PET-OMat-S (machine-learned potential) run on TiMo2N3 [P-3m1] finished: mean atomic volume = 10.0 Å³ per atom
PBEsol run on CrHfC2 [P4/mmm, #123] (remark: not the ground state) finished: DOS within ~0.2 eV of E_F = 0.570 states/eV per atom, average electron speed at the Fermi level = 3.091 10⁵ m/s, DOS spin polarization near E_F = 53.98 %, largest local spin magnetic moment μ_spin = 1.530 μ_B
PBE run on Au finished: compression modulus = 140 GPa [lab value: bulk modulus = 166 GPa (approximate)]
PBEsol run on TaVO4 [I-4m2, #119], non-spin-polarized finished: calculated band gap = 0.00 eV
PET-OMAD-S (machine-learned potential) run on ordered Ta0.25Nb0.75P [C2, #5], ε_[100] = +2.25%, uniaxial finished: mean atomic volume = 15.7 Å³ per atom
LDA run on GeBi3SbTe7 [P3m1, #156] (remark: doubtful: the gap is so narrow that the bands may be inverted) finished: m_e* = 0.10 m₀
SevenNet-l3i5 (machine-learned potential) run on Ce2TiAlO6 [P4/mmm] finished: lowest optical phonon frequency at Γ (imaginary shown as negative) = -130.7 cm-1
revPBE+D3(BJ) run on Sn2SrAs2 [R-3m, #166], +1.6% isotropic strain within the (0001) plane finished: mean atomic volume = 27.2 Å³ per atom [lab value: unstrained Sn2SrAs2 (R-3m): volume = 27.27 Å³/atom (diffraction)]
PBEsol run on ordered Hg0.25Zn0.75Se [Cm, #8] finished: mean Se-site bond distance (CN = 4) = 2.497 angstrom
PET-MAD-S 1.6 (machine-learned potential) run on ordered In0.5Al0.5P0.5As0.5 [P3m1, #156] finished: mean atomic volume = 24.3 Å³ per atom
PBE run on rutile SnO2 [P4_2/mnm, #136], +1% isotropic strain within the (001) plane finished: a = 4.881 angstrom, unit-cell parameter c = 3.221 angstrom, ρ_calc = 6.523 g/cm^3, average nearest-neighbour interatomic distance = 2.091 angstrom, minimum first-shell distance around Sn = 2.091 angstrom, first-shell Sn bond distance (max.) = 2.117 angstrom [lab value: unstrained SnO2 (P42/mnm): density = 6.99 g/cm³; unstrained SnO2 (rutile, P42/mnm): a = 4.737, c = 3.186 Å (298 K)]
SCAN run on TaTe4 [P4/mcc] finished: mean atomic volume = 29.5 Å³ per atom [lab value: TaTe4 (P4cc): volume = 28.89 Å³/atom (diffraction)]